Simulation summary

At the r²SCAN+D3(BJ)-ATM level, the point defect Cd_V in O5SiV2 (space group I4_1/amd, tetragonal) (1 in every 8 substituted) shows a net magnetic moment of the simulation cell (spin only) of 13 Bohr magnetons and a largest atomic spin magnetic moment of 1.754 Bohr magnetons.
According to r²SCAN, the point defect Cd_In in InNTi4 (space group P2_1/m, monoclinic) (1 in every 4 substituted) has a DOS within ~0.4 eV of EF of 0.824 states/eV per atom.
According to r²SCAN, the point defect N_P (next to 3 Al and 1 In) in Al3As3InP (space group P3m1, trigonal) (1 in every 6 substituted) has a substitution energy E_sub of 1.1 eV.
According to r²SCAN+D3(BJ), a 2D form of Bi2Sb2Se3Te3 (remark: doubtful) has an ionisation energy of 5.4 eV.
At the LDA level, the (110) surface of V2Pd3 (space group I4/mmm) (7.6 Å film) shows a total magnetic moment per atom of 0.3 Bohr magnetons per atom.
According to HSE06+D3, indium(II) telluride (space group R-3m, rhombohedral) has a V/N of 37 Å^3/atom. In experiments on InTe (Fm-3m), the volume is 29.22 Å³/atom (diffraction).
At the r²SCAN level, the point defect V_Hf (q = 0) (site 2 of 2) in Al2Hf3InNiRh2 (space group Cm, monoclinic) (supercell size: 27 atoms) shows a DOS within ~0.4 eV of EF of 0.555 states/eV per atom.
At the AM05 level, Sr substituting for K (site 2 of 2) in K2NaNbO4 (space group I-4) (1 in 10) (remark: doubtful: it includes the strain energy of another functional's geometry) shows a substitution energy E_sub of 0.1 eV.
At the HISS level, a neutral Lu-on-Rh antisite in C15 LuRh2 (space group Fd-3m) (24-atom cell) shows a DOS within ~0.4 eV of EF of 0.575 states/eV per atom.
At the GGA-PBEsol level, Mn substituting for Co (next to 6 Ge and 3 Hf) in HfCoGe (space group P-62c) (1 in 12) shows a DOS within ~0.4 eV of EF of 0.462 states/eV per atom, a spin polarization P close to the Fermi level of -5.34 % and a largest atomic spin magnetic moment of 1.129 Bohr magnetons.
At the LDA level, a (311) slab of L12 AuCu3 (space group Pm-3m, cubic) (6.7 Å thick layer) shows a computed VBM–CBM gap of 0.0 eV. When bulk AuCu3 (Pm-3m) is measured, the band gap is 0 eV (a metal, no gap).
At the PET-OMat-S (machine-learned potential) level, Al3Co3NbW (space group P4mm, tetragonal) shows a V/N of 14 Å^3/atom.
According to HSE06, the (11-20) surface of NiTeS2 (space group R-3m) (5.1 Å film) has a work function Φ of 5.0 eV.
According to LDA, the point defect W_Ag (5-fold site) in Ag6GeO8S (space group I4_1/amd, tetragonal) (1 in every 12 substituted) has a net magnetic moment of the simulation cell (spin only) of 0.989 Bohr magnetons and a largest atomic spin magnetic moment of 0.478 Bohr magnetons.
According to HSE06, LaMnO6Sb (space group P312, trigonal) has a V/N of 13 Å^3/atom.
At the r²SCAN level, BeCd4Te6Zn (space group Cm, monoclinic) shows an average electron effective mass of 0.12 mₑ.